{"compound": "LaNa₂S₄Y", "space_group": "R-3m", "method": "r2SCAN+rVV10", "mean atomic volume [Å³ per atom]": 23.7}
{"compound": "NaMgCl3", "space_group": "R-3", "method": "DFT-PBE", "magnetic moment per atom [μB/atom]": 0.00}
{"compound": "MnRhP", "space_group": "P-62m", "method": "DFT-r2SCAN", "enthalpy of formation [eV atom⁻¹]": -0.74}
{"compound": "Ba₂O₇SrZr₂", "space_group": "Cmc2₁", "method": "DFT-r2SCAN", "mean atomic volume [Å³ per atom]": 15.7}
{"compound": "GeHfRh", "space_group": "Pnma", "method": "DFT-r2SCAN", "enthalpy of formation [eV atom⁻¹]": -0.94}
{"compound": "Be₂Ni₃Tm", "space_group": "P6/mmm", "method": "DFT-PBE", "mean atomic volume [Å³ per atom]": 12.2}
{"compound": "Cu₂FO₂Rb", "space_group": "I4₁md", "method": "DFT-r2SCAN", "crystal density [g/cm^3]": 4.90, "formation energy ΔEcp relative to the most competing phases [meV per atom]": 174, "cohesion energy [eV atom⁻¹]": 3.81}
{"compound": "AlDyPt₂Si", "space_group": "P4/nmm", "method": "DFT-PBE", "remark": "4f moments left out", "magnetic moment per atom [μB/atom]": 0.00}
{"compound": "FeH₅LaMg", "space_group": "Imm2", "method": "DFT-r2SCAN", "enthalpy of formation [eV atom⁻¹]": -0.38}
{"compound": "NaCl-type gadolinium monosulfide", "method": "r2SCAN+rVV10", "maximum on-site magnetic moment [μ_B]": 7.03, "magnetization [T]": 0.00, "unsigned degree of spin polarisation at EF [%]": 0.0, "energy by which FM order is favored over the best competing order [meV per magnetic atom]": -51}
{"compound": "VMo2C3", "space_group": "P63/mmc", "method": "DFT-PBE", "mean atomic volume [Å³ per atom]": 10.1}
{"compound": "2H-cadmium(II) iodide", "method": "r2SCAN with spin-orbit coupling", "Eg (r2SCAN+SOC) [eV]": 2.47, "expt.": "band gap = 3.48 eV (an indirect gap, at 77 K, by optical absorption, on a single crystal)"}
{"compound": "monoamminelithium chloride", "space_group": "P2₁", "method": "DFT-HSE06", "calculated band gap [eV]": 6.51}
{"compound": "Ag₂NbS₄Ta", "space_group": "P3m1", "method": "r2SCAN+rVV10", "crystal density [g/cm^3]": 7.16, "cohesion energy [eV atom⁻¹]": 5.12, "electronic density of states at the Fermi level N(EF) [per eV per atom]": 0.05}
{"compound": "CaHf₂O₆Sr", "space_group": "R3", "method": "DFT-r2SCAN", "enthalpy of formation [eV atom⁻¹]": -3.63}
{"compound": "AcRbS₂", "space_group": "R-3m", "method": "DFT-PBE", "magnetic moment per atom [μB/atom]": 0.00}